γ-Na2BeF4 (space group Pnma) by r²SCAN+rVV10 → magnetization M 0.00 μ_B/atom
MgZnSe2 (space group Pmn21) by r2SCAN → theoretical Kane energy at the minimum direct band gap 8.26 eV
Be2TeSe (space group P-4m2) by r²SCAN+rVV10 → rigidity modulus 49 GPa, E 119 GPa
intermetallic Sm2RhCu(100) (space group P21/m, monoclinic) by r2SCAN → surface energy 0.89 J m⁻²
intermetallic Ca3Ag2Sn3 (space group Cmcm, orthorhombic) by r2SCAN → TDDFT absorption depth at 30.4 nm 16.5 nm, TDDFT absorption depth at 58.4 nm 43.4 nm, 30.4 nm reflectivity calculated with time-dependent DFT 0.79 %, 58.4 nm reflectivity calculated with time-dependent DFT 0.30 %
Rb2Te2 (space group P-62m) by r²SCAN+rVV10 → rigidity modulus 7 GPa, E 17 GPa
TiSn3O8 (titanium tin oxide) (space group Immm, orthorhombic) by r2SCAN → electron band mass 1.37 m_0
GeTa2O6 (space group C2/c) by HSE06 → theoretical electronic band gap 3.42 eV
2H-tungsten diselenide by r²SCAN+D4 → mass per unit volume 9.09 g/cm^3, energy relative to competing phases -617 meV per atom; vs experiment: density 9.2 g/cm³
RuSbS (space group P21/c) by r²SCAN+rVV10 → magnetization M 0.00 μ_B/atom
TbAu2TlAs2 (terbium gold thallium arsenide) (space group P63/mmc, hexagonal) by r²SCAN, with independent particles → k (film, λ = 365 nm) 2.18, Re(ñ) of the film at 365 nm 3.06
Zn2PI (space group I-42d) by r2SCAN → phonon thermal conductivity κ_ph in the direction where it is highest, from the Boltzmann equation with r2SCAN at 300 K 1.13 W/mK
Pd5B (space group P21/c), (110) surface by r2SCAN → surface energy 1.59 J m⁻²
gadolinium aluminate perovskite by hybrid HSE06, at 300 K with vibrations → quasi-harmonic atomic volume at 300 K (HSE06) 10.47 A^3/atom; vs experiment: volume 10.38 Å³/atom (295 K, diffraction)
half-Heusler yttrium palladium bismuthide by r2SCAN → formation energy per atom -1.04 eV/atom
intermetallic V2WCr (space group Immm, orthorhombic) by r2SCAN → magnetization M 0.00 μ_B/atom
intermetallic CaGdHg2 (space group Fm-3m, cubic) by r2SCAN → maximum local moment m_max 7.23 Bohr magnetons, μ_0M 0.00 T, absolute spin polarisation at the Fermi level 0.00 %, energy of the lowest non-ferromagnetic order relative to the ferromagnetic state -27 meV per magnetic atom
BaRu4Sn6 (space group I-42m) by r²SCAN+rVV10 → magnetization M 0.00 μ_B/atom
monoclinic Cu2SiS3 (space group Cc, monoclinic) by r²SCANh → V/N 17.5 A^3/atom
CaRh3Ge7 (calcium rhodium germanide) (space group R-3c, rhombohedral) by r²SCAN, from the optical spectrum → Drude plasma energy ħω_p 2.78 eV
ordered Bi2Te0.5S2.5 (space group C2/m, monoclinic) by derived from perturbation theory for the dielectric response (r²SCAN) → largest principal refractive index 4.52, mean Born dynamical charge on Bi 6.02 e
MgHgSi2As4 (space group I-4) by r²SCANh, of the electrons alone, at long wavelengths → birefringence 0.063, refr. index 3.261
LaRu2Al10 (space group Cmcm) by G0W0 from r²SCAN → τ_e at 2 eV (G₀W₀) 13.8 fs, electron IMFP at 2 eV (G0W0) 3.6 nm, electron IMFP at 5 eV (G0W0) 0.8 nm, hot-hole lifetime at 2 eV (G0W0) 9.6 fs, inelastic scattering length of holes at 2 eV in the G0W0 approximation 2.11 nm
D03-ordered triiron aluminide by PBEsol → average phonon-limited current spin polarization 51 %, max. current spin polarization P_max over all directions (e–ph scattering only) 51 %, abs(mean current spin polarization), e–ph scattering only 51 %, electron-phonon resistivity at 300 K along the direction of highest conductivity 15.96 μΩ·cm
Li2IrIn8 (space group P4/mmm) by r2SCAN → mass per unit volume 7.54 g/cm^3, energy relative to competing phases 15 meV per atom, cohesion energy 2.91 eV/atom, Fermi-level density of states 0.33 per eV per atom
barium chromate(V) (space group R-3m, rhombohedral) by Meep, on r²SCAN with the gap of HSE06 → wire-grid polarisation extinction ratio for 365 nm light 0.1 dB, wire-grid polarizer transmittance at 365 nm 96 %
intermetallic TaNbW (space group Fmm2, orthorhombic) by r²SCAN+rVV10 → bulk modulus 228 GPa
InGeTe3(0001) (space group P-31m, trigonal) by r2SCAN → surface energy 0.04 J m⁻²
SrPd4Sb2 (strontium palladium antimonide) (space group I4/mcm, tetragonal) by r²SCAN+rVV10 → mass per unit volume 8.91 g/cm^3, energy relative to competing phases 35 meV per atom, cohesion energy 4.26 eV/atom, Fermi-level density of states 0.44 per eV per atom
LaCuOS (space group P4/nmm), (102) surface by r2SCAN → VBM depth below vacuum 3.61 eV
Ca5Ga2As6 (space group Pbam), (120) surface by r²SCAN+rVV10 (remark: perhaps lowered by a distortion) → surface energy 1.00 J m⁻²
intermetallic Y4RuCd (space group F-43m, cubic) by G0W0 from r²SCAN → τ_e at 2 eV (G₀W₀) 4.47 fs, electron IMFP at 2 eV (G0W0) 0.4 nm, electron IMFP at 5 eV (G0W0) 0.1 nm, hot-hole lifetime at 2 eV (G0W0) 4.1 fs, inelastic scattering length of holes at 2 eV in the G0W0 approximation 0.3 nm